Crystal  Symmetry  Case  Method  Remark  Result  measured
AgScCr2O8·2H2O  P-1  (01-1) surface, ending in H over half a plane of Ag and OH, from the bulk band edges  HSE  -  E_vac − E_CBM 4.1 eV  -
(001) double perovskite Sr2NiUO6 surface  -  terminated by a half layer of Sr2O2, with 2 O beneath, from the bulk band edges  HSE  -  E_vac − E_CBM 1.2 eV  -
GeIrSe  P21  N on Se's site, site 2a at 0.34 0.26 0.94  r²SCAN with HSE06 band edges  further charges may be stable  (0/−1) level relative to the valence band maximum 0.26 eV; (0/−1) level's depth below the conduction band minimum 1.10 eV  -
monoclinic hafnium oxide  P2_1/c, monoclinic  zirconium incorporated on the hafnium sublattice neighboring indium incorporated on the hafnium sublattice  r²SCAN  -  binding energy (energy cost of separating the pair) for In_Hf⁻¹ + Zr_Hf⁰ -> (In_Hf–Zr_Hf)⁻¹ 0.02 eV  -
Sb2S3 (antimony trisulfide)  C2/m, monoclinic  (100) slab, S-terminated, with SbS beneath, from the bulk band edges  HSE  -  E_vac − E_CBM 4.1 eV  -
(10-1) NiVO3 surface  P-1, triclinic  O-terminated, with 2 O beneath, from the bulk band edges  r²SCAN+U  -  E_vac − E_CBM 4.5 eV  -
AgScP2S6  P-31c, trigonal  fluorine incorporated on the sulfur sublattice, in the growth that favours it most  r²SCAN+rVV10 with HSE06 band edges  -  formation energy E_f of the defect with charge -1 for a Fermi level at the top of the valence band 2.94 eV  -
MoP2O7  Pa-3, cubic  -  r²SCAN+U  -  V/N 14 Å³ per atom  volume = 12.53 Å³/atom (diffraction)